1. Ga3Al2P4Sb (R3m), under biaxial strain of -1.5% in the (11-20) plane: DFT (PBEsol) volume per atom 21 Å³ per atom
2. Sc2AlGaN4 (Pm): DFT (PBEsol) volume per atom 12 Å³ per atom
3. VMoB2 (Pm): PET-OMat-S (machine-learned potential) volume per atom 10 Å³ per atom
4. chalcopyrite silver gallium ditelluride: hybrid DFT (HSE06) volume per atom 31 Å³ per atom [experiment: volume 29.51 Å³/atom (diffraction)]
5. RbAu2As (Cmcm): DFT (PBEsol) volume per atom 30 Å³ per atom
6. Ta4Mo3 (I4/mmm), +1% uniaxial strain along [100]: r2SCAN-L volume per atom 17 Å³ per atom
7. magnesium manganese molybdenum oxide (MgMnMo2O8) (P2), under biaxial strain of +0.5% in the (010) plane: hybrid DFT (HSE06) volume per atom 11 Å³ per atom
8. sodium gadolinium selenide (NaGdSe2) (R-3m): hybrid DFT (HSE06) volume per atom 26 Å³ per atom
9. Ni2Fe2Co3 (R3m): MEAM (force field) volume per atom 11 Å³ per atom
10. intermetallic Rh4AuPb3 (P4/mmm): BEEF-vdW volume per atom 19 Å³ per atom
11. lutetium bismuth molybdenum nitride (LuBi3Mo4N12) (C2): PET-OMAD-S (machine-learned potential) volume per atom 15 Å³ per atom
12. sodium cadmium bromide (Na2CdBr4) (Cmmm), uniaxial strain ∥ [001]: -2.25%: DFT-LDA volume per atom 27 Å³ per atom
13. TaSiGe (P3112), -0.8% uniaxial strain along [0001]: DFT (PBEsol) volume per atom 15 Å³ per atom
14. LaSe2 (lanthanum diselenide) (P4/nmm): r2SCAN-L (remark: doubtful: the cell isn't fully relaxed) volume per atom 26 Å³ per atom
15. zirconium titanium niobium antimonide (ZrTiNbSb) (I4/mmm): SevenNet-l3i5 (machine-learned potential) volume per atom 20 Å³ per atom
16. lead titanium tin oxide (PbTi2SnO6) (Amm2), uniaxial strain ∥ [100]: -1.5%: DFT (PBEsol) volume per atom 13 Å³ per atom